First-principles data

Pb2AlNbO6 (P4/mmm) by r²SCAN => calculated direct gap Eg,dir 1.159 eV
tetragonal Sn₂GeSiO₈ (I4̄) by MACE-MPA-0 (machine-learned potential) => C44 27.36 GPa, polycrystalline Poisson's ratio ν (Hill average) 0.382, speed of sound (longitudinal, polycrystalline) 6.432 km s⁻¹, vt (polycrystal) 2.807 km s⁻¹, Debye temperature from elastic constants 432.3 K
cubic K₂PtH₆ (Fm3̄m), ε_biax = +2.4% in the (110) plane by GGA-PBE => V/N 15.6 A^3/atom
Al3B2P2As3 (R3m), -1% biaxial strain in the (11-20) plane by MACE-MPA-0 (machine-learned potential) => V/N 18.6 A^3/atom
orthorhombic Ru₂NiAl₃ (Pmmm) by r²SCAN (remark: doubtful: it includes the strain energy of another functional's geometry) => enthalpy of formation -0.78 eV atom⁻¹
orthorhombic NaOH (Pbcm) by RPBE => conduction-band effective mass 0.46 m₀
trigonal InGaN₂ (P3m1), shear strain of +1.2% between the [0001] and [11̄00] directions by GGA-PBEsol (remark: without LO-TO splitting) => top zone-centre optical mode 646 cm-1
3C-SiC (F-43m), -2% biaxial strain in the (111) plane by GGA-PBEsol (remark: without LO-TO splitting) => top zone-centre optical mode 826 cm-1; vs experimental value: unstrained SiC (3C (zinc blende), F-43m): highest zone-centre phonon 797.5 cm⁻¹ (292 K, FTIR reflectance)
Cr5PtNi4 (P4/mmm) by SevenNet-0 (machine-learned potential) (remark: without LO-TO splitting) => top zone-centre optical mode 325 cm-1
monoclinic CuInW₂O₈ (P2), +2% uniaxial strain parallel to [001] by GGA-PBEsol => distance from copper to the furthest atom in its first coordination sphere 2.310 Å
tetragonal SnZn₃O₄ (P4/mmm) by GGA-PBE => D(E) averaged from about 0.2 eV below to about 0.2 eV above EF 0.091 states/eV per atom
tetragonal CdZn₃O₄ (I4̄2m) by TPSS => conduction-band effective mass 0.07 m₀
Ta3Nb3Ge2 (R32) by MACE-MPA-0 (machine-learned potential) => enthalpy of formation -0.26 eV atom⁻¹
cubic Pt₃Au (Pm3̄m), cell parameters taken from Fe₃Au by WC (remark: doubtful) => D(E) averaged from about 0.2 eV below to about 0.2 eV above EF 0.859 states/eV per atom
monoclinic In₂Au₂O₃S₃ (C2), ε_biax = -2% in the (100) plane by SevenNet-0 (machine-learned potential) => V/N 19.0 A^3/atom
monoclinic CrPb₂O₅ (C2/m), +1.6% uniaxial strain parallel to [100] by r²SCAN => cell parameter a 14.22 Å, b 5.675 Å, cell length c 7.165 Å, volumetric mass density 6.936 g/cc, avg. NN distance rNN 1.890 Å, shortest center-to-vertex distance in the Cr coordination polyhedron 1.639 Å; vs experimental value: CrPb2O5 (C2/m): a = 14.018, b = 5.683, c = 7.143 Å (powder X-ray and electron diffraction, on the paper's own axes); unstrained CrPb2O5 (phoenicochroite, C2/m): density 7.01 g/cm³